| crystal | symmetry | system | method | remark | result | experiment |
|---|---|---|---|---|---|---|
| MgCdHF₃ | Cmcm, orthorhombic | - | DFT (PBEsol) | - | crystal density 4.325 g/cm³; avg. NN distance rNN 1.903 angstrom; unit-cell parameter a 6.927 angstrom; unit-cell edge length b 6.484 angstrom; length of lattice vector c 6.657 angstrom; mean first-shell distance at the Cd site 1.780 angstrom | - |
| tetragonal iron(II) telluride | - | - | rev-vdW-DF2 | - | crystal density 7.204 g/cm³; avg. NN distance rNN 2.566 angstrom; unit-cell parameter a 3.618 angstrom; length of lattice vector c 6.463 angstrom; avg. NN distance at the Te site (4 neighbors) 2.573 angstrom | density 6.8 g/cm³, a = 3.827, c = 6.293 Å (295 K, powder X-ray diffraction) |
| rock-salt gadolinium nitride | - | under biaxial strain of -1% in the (110) plane | DFT (PBE) | - | crystal density 9.318 g/cm³; avg. NN distance rNN 2.467 angstrom; shortest Gd nearest-neighbour distance 2.467 angstrom; longest Gd–X distance (X = first-shell neighbor) 2.487 angstrom; perpendicular strain ε⊥ along the (110) normal 0.569 % | unstrained GdN (NaCl type, Fm-3m): density 9.1 g/cm³ |
| AgPb₃ | Pm3̄m, cubic | - | DFT (PBE) | - | crystal density 10.64 g/cm³; avg. NN distance rNN 3.427 angstrom; unit-cell parameter a 4.847 angstrom; avg. NN distance at the Pb site (12 neighbors) 3.427 angstrom | - |
| Pb₂Zn₂S₃Se | P3m1, trigonal | - | DFT (PBEsol) | - | crystal density 5.714 g/cm³; avg. NN distance rNN 2.474 angstrom; unit-cell parameter a 3.889 angstrom; length of lattice vector c 15.99 angstrom; avg. NN distance at the Pb site (4 neighbors) 2.889 angstrom | - |
| TiWO₅ | I4mm, tetragonal | - | DFT (PBE) | - | crystal density 4.184 g/cm³; avg. NN distance rNN 1.856 angstrom; unit-cell parameter a 5.163 angstrom; length of lattice vector c 9.281 angstrom; avg. NN distance at the Ti site (5 neighbors) 1.897 angstrom | - |
| V₄P | Pm3̄m, cubic | - | DFT (PBE) | doubtful | crystal density 4.917 g/cm³; avg. NN distance rNN 2.326 angstrom; unit-cell parameter a 4.296 angstrom; avg. NN distance at the P site (6 neighbors) 2.148 angstrom | - |
| GeTiO₃ | R3̄, rhombohedral | - | DFT (PBEsol) | - | crystal density 3.994 g/cm³; avg. NN distance rNN 1.913 angstrom; unit-cell parameter a 4.980 angstrom; length of lattice vector c 19.57 angstrom; avg. NN distance at the Ge site (6 neighbors) 2.690 angstrom | - |
| CuBiBr₄ | Cmmm, orthorhombic | - | DFT (PBE) | - | crystal density 5.094 g/cm³; avg. NN distance rNN 2.746 angstrom; unit-cell parameter a 9.150 angstrom; mean first-shell distance at the Br site 2.753 angstrom | - |
| Sr2In2GaPb | P3m1 | - | DFT (PBE) | - | crystal density 5.979 g/cm³; avg. NN distance rNN 3.062 angstrom | - |
| CoNiGeSi | P2₁/m, monoclinic | - | DFT (PBEsol) | - | crystal density 7.354 g/cm³; avg. NN distance rNN 2.280 angstrom; unit-cell parameter a 5.100 angstrom; unit-cell edge length b 3.322 angstrom; length of lattice vector c 5.819 angstrom; ∠(a, c) of the conventional cell 90.44 degrees | - |
| B2 CoFe | - | - | DFT (PBEsol) | - | crystal density 8.649 g/cm³; avg. NN distance rNN 2.428 angstrom; unit-cell parameter a 2.804 angstrom; closest interatomic contact involving cobalt 2.428 angstrom | density 8.2 g/cm³ (wairauite), a = 2.86 Å (wairauite) |
| BaPbTiSnO₆ | P4/nmm, tetragonal | - | DFT (PBE) | - | crystal density 7.466 g/cm³; avg. NN distance rNN 2.168 angstrom; unit-cell parameter a 5.762 angstrom; length of lattice vector c 8.134 angstrom | - |
| MgCu2-type SrAl₂ | Fd3̄m, cubic | - | DFT (PBEsol) | - | crystal density 3.408 g/cm³; avg. NN distance rNN 3.067 angstrom; unit-cell parameter a 8.203 angstrom; avg. NN distance at the Sr site (16 neighbors) 3.438 angstrom | a = 8.325 Å; SrAl2 (orthorhombic, Imma): density 3.12 g/cm³ |
| V₂MoNiSi₂ | R3m, rhombohedral | - | DFT (PBEsol) | - | crystal density 6.333 g/cm³; avg. NN distance rNN 2.417 angstrom; unit-cell parameter a 4.028 angstrom; length of lattice vector c 17.50 angstrom; avg. NN distance at the Mo site (8 neighbors) 2.598 angstrom | - |
| wurtzite AlSb | P63mc | - | DFT (PBE) | - | crystal density 4.083 g/cm³; avg. NN distance rNN 2.696 angstrom; unit-cell parameter a 4.395 angstrom; length of lattice vector c 7.232 angstrom; avg. NN distance at the Al site (4 neighbors) 2.698 angstrom | AlSb (F-43m): density 4.26 g/cm³ (300 K) |
| PdIn | Pm-3m | -0.5% uniaxial strain along [001] | DFT (PBEsol) | - | crystal density 10.72 g/cm³; avg. NN distance rNN 2.813 angstrom; shortest Pd nearest-neighbour distance 2.813 angstrom; longest Pd–X distance (X = first-shell neighbor) 2.813 angstrom; average lateral strain 0.218 % | - |
| AlGa₃N₄ | Pm, monoclinic | - | DFT (PBE) | - | crystal density 5.284 g/cm³; avg. NN distance rNN 1.935 angstrom; unit-cell parameter a 5.194 angstrom; unit-cell edge length b 3.195 angstrom; length of lattice vector c 5.532 angstrom; ∠(a, c) of the conventional cell 90.04 degrees | - |
| AgMnF₃ | Pm3̄m, cubic | - | DFT (PBEsol) | not the ground state | crystal density 5.408 g/cm³; avg. NN distance rNN 2.204 angstrom; unit-cell parameter a 4.071 angstrom; avg. NN distance at the Ag site (12 neighbors) 2.879 angstrom | a = 4.03 Å (cubic perovskite) |
| Ge₃C₂Si | P6₃/mmc, hexagonal | - | DFT (PBEsol) | - | crystal density 5.916 g/cm³; avg. NN distance rNN 2.226 angstrom; unit-cell parameter a 3.142 angstrom; length of lattice vector c 17.73 angstrom; mean first-shell distance at the Ge site 2.191 angstrom | - |
| W3Nb4 | R-3m | - | DFT (PBEsol) | - | crystal density 12.76 g/cm³; avg. NN distance rNN 2.725 angstrom; unit-cell parameter a 3.038 angstrom; length of lattice vector c 45.07 angstrom; avg. NN distance at the Nb site (12 neighbors) 2.923 angstrom | - |
| AuCu3O2 | R-3m | - | DFT (PBEsol) | - | crystal density 8.408 g/cm³ | - |
| VTaC2 | R-3m | - | DFT (r2SCAN) | - | crystal density 10.51 g/cm³; avg. NN distance rNN 2.147 angstrom; unit-cell parameter a 3.071 angstrom; length of lattice vector c 14.86 angstrom; avg. NN distance at the V site (6 neighbors) 2.130 angstrom | - |
| HfTiSiGeO₈ | Imm2, orthorhombic | - | DFT (PBEsol) | - | crystal density 6.286 g/cm³; avg. NN distance rNN 1.858 angstrom; unit-cell parameter a 6.367 angstrom; unit-cell edge length b 6.470 angstrom; length of lattice vector c 5.836 angstrom; avg. NN distance at the Ti site (6 neighbors) 1.961 angstrom | - |
| In₄AsP₃ | Cm, monoclinic | ordered, space group Cm, 46% unlike pairs | DFT (PBE) | - | crystal density 4.796 g/cm³; avg. NN distance rNN 2.589 angstrom; unit-cell parameter a 13.93 angstrom; unit-cell edge length b 8.485 angstrom; length of lattice vector c 10.12 angstrom; ∠(a, c) of the conventional cell 133.4 degrees | - |
| InGa₂N₂Sb | Imm2, orthorhombic | - | DFT (PBEsol) | - | crystal density 6.612 g/cm³; avg. NN distance rNN 2.149 angstrom; unit-cell parameter a 3.200 angstrom; unit-cell edge length b 12.11 angstrom; length of lattice vector c 5.236 angstrom; avg. NN distance at the N site (4 neighbors) 2.051 angstrom | - |
| Pb₂SnTiO₆ | P4mm, tetragonal | - | DFT (PBEsol) | - | crystal density 8.626 g/cm³; avg. NN distance rNN 2.079 angstrom; unit-cell parameter a 3.992 angstrom; length of lattice vector c 8.176 angstrom; avg. NN distance at the Sn site (5 neighbors) 2.023 angstrom | - |
| InAlN₂ | Pna2₁, orthorhombic | - | DFT (r2SCAN) | - | crystal density 5.539 g/cm³; avg. NN distance rNN 1.954 angstrom; unit-cell parameter a 5.715 angstrom; unit-cell edge length b 6.647 angstrom; length of lattice vector c 5.361 angstrom; closest interatomic contact involving indium 2.152 angstrom | - |
| NbSnS3Se | P3m1 | - | PBE+D3(BJ) | - | crystal density 5.148 g/cm³; avg. NN distance rNN 2.560 angstrom; unit-cell parameter a 3.479 angstrom; length of lattice vector c 11.90 angstrom; avg. NN distance at the Nb site (6 neighbors) 2.557 angstrom | - |
| GaAl₂N₃ | P6₃mc, hexagonal | - | DFT (PBEsol) | - | crystal density 4.258 g/cm³; avg. NN distance rNN 1.905 angstrom; unit-cell parameter a 3.136 angstrom; length of lattice vector c 15.18 angstrom | - |
| CdTe₂ | Pa3̄, cubic | - | DFT (PBEsol) | - | crystal density 6.762 g/cm³; avg. NN distance rNN 2.838 angstrom; unit-cell parameter a 7.121 angstrom; mean first-shell distance at the Te site 2.765 angstrom | - |
| GaSBr | Pmmn, orthorhombic | - | rev-vdW-DF2 | - | crystal density 4.361 g/cm³; avg. NN distance rNN 2.460 angstrom; unit-cell parameter a 3.554 angstrom; unit-cell edge length b 5.086 angstrom; length of lattice vector c 7.656 angstrom; avg. NN distance at the Ga site (6 neighbors) 2.508 angstrom | - |